Calculated properties

We ran DFT (PBEsol) on HfMoTiO6 [No. 156] (remark: doubtful: it includes the strain energy of another functional's geometry) and found that its formation energy is -2.82 eV atom⁻¹.
When SnSi5Ge6 [No. 156] is calculated with SCAN (remark: doubtful: it includes the strain energy of another functional's geometry), the formation energy is 0.08 eV atom⁻¹.
We ran SevenNet-l3i5 (machine-learned potential) on Zn3Se2Te [No. 44] and found that its formation energy is -0.63 eV atom⁻¹.
We ran DFT-LDA on Ru3Ir [Pmm2] (remark: doubtful: it includes the strain energy of another functional's geometry) and found that its formation energy is 0.00 eV atom⁻¹.
When HfGeSi2O8 [I-4m2] is calculated with DFT (PBEsol), the formation energy is -2.52 eV atom⁻¹.
We ran DFT (PBEsol) on Cd2Bi2O7 [No. 12] (remark: doubtful: it relaxed to a cell whose proportions differ from the given one's by over 8%) and found that its formation energy is -0.77 eV atom⁻¹.
We ran revPBE on NaCl-type ZnS and found that its formation energy is -0.49 eV atom⁻¹. In experiments on ZnS (F-43m), the formation enthalpy is -205.98 kJ/mol (298 K, more stable of two crystalline forms).
When HgZnSSe [No. 160] is calculated with SevenNet-l3i5+D3(BJ) (machine-learned potential), the formation energy is -0.43 eV atom⁻¹.
When 211 MAX phase V2AlC is calculated with r2SCAN meta-GGA, the formation energy is -0.62 eV atom⁻¹. In experiments on it, the formation enthalpy is -188.3 kJ/mol (298 K, from measured equilibrium temperature).
When Nb3Zr2N5 [No. 166] is calculated with PET-OMat-S (machine-learned potential), the formation energy is -1.29 eV atom⁻¹.
When AuCu5Cl6 [P3m1] is calculated with DFT (PBE) (remark: doubtful: it includes the strain energy of another functional's geometry), the formation energy is -0.30 eV atom⁻¹.
When ordered Zr0.5Hf0.5N [No. 187] is calculated with DFT (PBEsol), the formation energy is -1.93 eV atom⁻¹.
We ran DFT (PBEsol) on W3TaGeSi7 [Cm] and found that its formation energy is -0.42 eV atom⁻¹.
When SnGe2SiO8 [Immm] is calculated with DFT (PBE) (remark: doubtful: it includes the strain energy of another functional's geometry), the formation energy is -1.77 eV atom⁻¹.
When P2Te3 [Pnma] is calculated with DFT-LDA (remark: doubtful: it includes the strain energy of another functional's geometry), the formation energy is 0.14 eV atom⁻¹.
We ran DFT (PBEsol) on Ge3ZrO8 [I-42m] and found that its formation energy is -2.07 eV atom⁻¹.